First-principles data

wurtzite SiC, wurtzite starting geometry
functional: r²SCAN
average volume per atom: 10.3 Å3/atom
experiment: volume = 10.34 Å³/atom (diffraction)

rhombohedral YOF
functional: PET-MAD-S 1.6 (machine-learned potential)
average volume per atom: 13.2 Å3/atom
experiment: volume = 13.10 Å³/atom (diffraction)

HgCdS2 [P3m1]
functional: PBEsol
average volume per atom: 25.1 Å3/atom

TaSi [No. 221]
functional: MACE-MPA-0 (machine-learned potential)
average volume per atom: 16.0 Å3/atom

MoZrTiN3 [I4mm]
functional: PET-OMAD-S (machine-learned potential)
average volume per atom: 10.4 Å3/atom

fcc Ir [Fm-3m], at 2.5 GPa
functional: PET-OMAD-S (machine-learned potential)
average volume per atom: 13.9 Å3/atom
experiment: Ir (Fm-3m) at ambient pressure: volume = 14.15 Å³/atom (diffraction)

AlCu2Sc [No. 225]
functional: PBEsol
average volume per atom: 14.4 Å3/atom

wurtzite AlN
functional: revTPSS
average volume per atom: 10.5 Å3/atom
experiment: volume = 10.43 Å³/atom (diffraction)

RhAg3 [No. 221]
functional: LDA
average volume per atom: 15.3 Å3/atom

AgY [No. 166]
functional: PET-OMAD-S (machine-learned potential)
average volume per atom: 23.0 Å3/atom
experiment: AgY (Pm-3m): volume = 23.52 Å³/atom (diffraction)

Hg2S [No. 224]
functional: r²SCAN
average volume per atom: 37.1 Å3/atom

rock-salt ZrC [No. 225], at 4 GPa
functional: MACE-MPA-0 (machine-learned potential)
average volume per atom: 13.0 Å3/atom
experiment: ZrC (Fm-3m) at ambient pressure: volume = 12.98 Å³/atom (298 K, diffraction)

L10 PtPd
functional: SevenNet-l3i5 (machine-learned potential)
average volume per atom: 15.5 Å3/atom

Pt [Fm-3m], +1.2% biaxial strain in the (001) plane
functional: MACE-MPA-0 (machine-learned potential)
average volume per atom: 15.8 Å3/atom
experiment: unstrained Pt (Fm-3m): volume = 15.09 Å³/atom (diffraction)

rock-salt RbCl [Fm-3m]
functional: LDA
average volume per atom: 32.5 Å3/atom
experiment: volume = 35.63 Å³/atom (diffraction)

Nb2MoB6 [R-3m]
functional: r²SCAN
average volume per atom: 9.1 Å3/atom